DFT results

formula & space group & functional & mean atomic volume at T = 300 K from a machine-learned force field with lattice vibrations [A^3/atom] & experiment \\
\hline
cubic Os$_{6}$Ba$_{4}$O$_{19}$ & I23 & a learned potential, at 300 K with vibrations, on a structure that the potential relaxed and DFT didn't & 14.02 & - \\
trigonal Al$_{3}$ScSe$_{6}$ & P-31c & a learned potential, at 300 K with vibrations, on a structure that the potential relaxed and DFT didn't & 31.87 & - \\
cubic Y$_{8}$BP$_{6}$ & Fm-3m & a learned potential, at 300 K with vibrations, on a structure that the potential relaxed and DFT didn't & 23.86 & - \\
La3Ag3Sb4 & I-43d & a learned potential, at 300 K with vibrations, on a structure that the potential relaxed and DFT didn't & 26.03 & - \\
Ca6Al7O16 & I-43d & a learned potential, at 300 K with vibrations, on a structure that the potential relaxed and DFT didn't & 14.90 & volume = 14.79 Å³/atom (diffraction) \\
cubic CdCaCs$_{2}$F$_{6}$ & Fm-3m & a learned potential, at 300 K with vibrations, on a structure that the potential relaxed and DFT didn't & 18.11 & - \\
cubic Au$_{3}$La$_{3}$As$_{4}$ & I-43d & a learned potential, at 300 K with vibrations, on a structure that the potential relaxed and DFT didn't & 23.22 & - \\
KNa2Bi & Fm-3m & a learned potential, at 300 K with vibrations, on a structure that the potential relaxed and DFT didn't & 31.18 & - \\
cubic Cu$_{3}$La$_{3}$As$_{4}$ & I-43d & a learned potential, at 300 K with vibrations, on a structure that the potential relaxed and DFT didn't & 20.80 & - \\
tetragonal CoYC & P4$_{2}$/mmc & a learned potential, at 300 K with vibrations, on a structure that the potential relaxed and DFT didn't & 15.15 & - \\
monoclinic MgAs$_{4}$ & P2$_{1}$/c & a learned potential, at 300 K with vibrations, on a structure that the potential relaxed and DFT didn't & 23.04 & MgAs4 (P41212): volume = 22.91 Å³/atom (diffraction) \\
cubic tin nitride & Fd-3m & a learned potential, at 300 K with vibrations, on a structure that the potential relaxed and DFT didn't & 13.04 & - \\
hexagonal Mo$_{2}$BP$_{3}$O$_{12}$ & P6$_{3}$/m & a learned potential, at 300 K with vibrations, on a structure that the potential relaxed and DFT didn't & 11.86 & - \\
monoclinic WMg$_{3}$O$_{6}$ & Pc & a learned potential, at 300 K with vibrations, on a structure that the potential relaxed and DFT didn't & 10.23 & - \\
tetragonal boron nitride & P4$_{2}$/mnm & a learned potential, at 300 K with vibrations, on a structure that the potential relaxed and DFT didn't & 10.74 & BN (F-43m): volume = 5.91 Å³/atom (diffraction) \\
cubic Ga$_{7}$Fe$_{16}$Sc$_{6}$ & Fm-3m & a learned potential, at 300 K with vibrations, on a structure that the potential relaxed and DFT didn't & 14.61 & - \\
cubic GaFe$_{3}$Ti$_{4}$ & Im-3m & a learned potential, at 300 K with vibrations, on a structure that the potential relaxed and DFT didn't & 13.86 & - \\
vaterite-type terbium orthoborate & C2/c & a learned potential, at 300 K with vibrations, on a structure that the potential relaxed and DFT didn't & 11.13 & - \\
triclinic Sn$_{3}$Ca$_{9}$Si$_{4}$O$_{16}$I$_{8}$ & P1 & a learned potential, at 300 K with vibrations, on a structure that the potential relaxed and DFT didn't & 21.55 & - \\
cubic CoMnAs & F-43m & a learned potential, at 300 K with vibrations, on a structure that the potential relaxed and DFT didn't & 14.34 & - \\
orthorhombic MgB$_{2}$S$_{4}$ & Imma & a learned potential, at 300 K with vibrations, on a structure that the potential relaxed and DFT didn't & 18.23 & - \\
rhombohedral ZnHg$_{2}$Cu$_{4}$ & R-3 & a learned potential, at 300 K with vibrations, on a structure that the potential relaxed and DFT didn't & 14.86 & - \\
orthorhombic Al$_{2}$Co$_{7}$Fe$_{2}$B$_{8}$ & Immm & a learned potential, at 300 K with vibrations, on a structure that the potential relaxed and DFT didn't & 8.58 & - \\
SiB2S3 & Im-3 & a learned potential, at 300 K with vibrations, on a structure that the potential relaxed and DFT didn't & 20.87 & - \\